{"compound": "PtHf2N2I4", "space_group": "C2/m", "method": "r²SCAN", "clamped-ion permittivity ε∞ computed with the r2SCAN functional": 5.76}
{"compound": "BiAlTeO6", "space_group": "P-31c", "method": "r²SCAN", "clamped-ion permittivity ε∞ computed with the r2SCAN functional": 4.39}
{"compound": "MgTeO4", "space_group": "Cmmm", "method": "r²SCAN", "clamped-ion permittivity ε∞ computed with the r2SCAN functional": 3.63}
{"compound": "tetragonal Mg2TiO4", "method": "r²SCAN", "clamped-ion permittivity ε∞ computed with the r2SCAN functional": 3.79}
{"compound": "KAsH2", "space_group": "Cm", "method": "r²SCAN", "clamped-ion permittivity ε∞ computed with the r2SCAN functional": 3.38}
{"compound": "CsPb(CO3)F", "space_group": "P-6m2", "method": "r²SCAN", "clamped-ion permittivity ε∞ computed with the r2SCAN functional": 3.16}
{"compound": "NaAlS2", "space_group": "R-3m", "method": "r²SCAN", "clamped-ion permittivity ε∞ computed with the r2SCAN functional": 4.76}
{"compound": "Ca2AsCl", "space_group": "R-3m", "method": "r²SCAN", "clamped-ion permittivity ε∞ computed with the r2SCAN functional": 5.27}
{"compound": "Ac2GeF2", "space_group": "P-3m1", "method": "r²SCAN", "clamped-ion permittivity ε∞ computed with the r2SCAN functional": 8.47}
{"compound": "orthorhombic ZnSiN2", "method": "r²SCAN", "clamped-ion permittivity ε∞ computed with the r2SCAN functional": 4.80}
{"compound": "α-BiB3O6", "experiment": "electronic permittivity 2.9 (monoclinic, single crystal, along b, 300 K, polarized IR reflectivity)", "method": "r²SCAN", "clamped-ion permittivity ε∞ computed with the r2SCAN functional": 3.18}
{"compound": "Cu3Ga7S12", "space_group": "P-4", "method": "r²SCAN", "clamped-ion permittivity ε∞ computed with the r2SCAN functional": 6.37}
{"compound": "β-K2SO4-type Cs2SeO4", "space_group": "Pnma", "method": "r²SCAN", "clamped-ion permittivity ε∞ computed with the r2SCAN functional": 2.57}
{"compound": "Ga4P4Se3S13", "space_group": "P1", "method": "r²SCAN", "clamped-ion permittivity ε∞ computed with the r2SCAN functional": 4.95}
{"compound": "La2AlO3N", "space_group": "I4mm", "method": "r²SCAN", "clamped-ion permittivity ε∞ computed with the r2SCAN functional": 5.42}
{"compound": "K2TiCl6", "space_group": "I4/m", "method": "r²SCAN", "clamped-ion permittivity ε∞ computed with the r2SCAN functional": 3.32}